DFT results

Compound  Space group  System  Theory  Mean atomic volume [A^3/atom]  experiment
Cs2CrClBr5  I4mm  -2.4% biaxial strain in the (001) plane  SOGGA  30.6  -
ZrTe3  Cmcm  at 4.5 GPa  r2SCAN+D3(BJ)  27.0  ZrTe3 (P21/m) at ambient pressure: volume = 28.95 Å³/atom (293 K, diffraction)
Ta2IrAl5  C2/m  -  r2SCAN  15.7  -
GeF₄  C2/c  -  r2SCAN+D3(BJ)  13.9  GeF4 (I-43m): volume = 16.50 Å³/atom (diffraction)
RuLaGe  P4/nmm  -  r2SCAN+rVV10  21.8  -
ScB₁₂  Fm3̄m  at 6 GPa  r2SCAN  7.6  ScB12 (Fm-3m) at ambient pressure: volume = 7.80 Å³/atom (diffraction)
Al₇Mo₆  R3̄m  +2% uniaxial strain along [0001]  PET-OMAD-S (machine-learned potential)  14.7  -
ordered Ge₀.₈Si₀.₂C  R3m  at 4 GPa  r2SCAN+rVV10  12.1  -
CdZnZr₄O  P1̄  -  MACE-MPA-0 (machine-learned potential)  18.7  -
Al₅CuAgNi  P3m1  -  OFR2  14.8  -
MoRu₂AlN₄  P3m1  -  PBEsol  10.1  -
CuAg₉  C2/m  +2% uniaxial strain along [001]  GFN1-xTB (tight binding)  18.5  -
PtSe  R3̄m  -  optPBE-vdW  20.8  -
MgAuP  P63/mmc  at 4 GPa  PET-OMat-S (machine-learned potential)  17.8  -
Sn₃Ni₂CoPd₆  C2/m  -  MACE-MPA-0 (machine-learned potential)  15.5  -
AlGeTaO₆  P4₂nm  -  MACE-MPA-0 (machine-learned potential)  10.3  -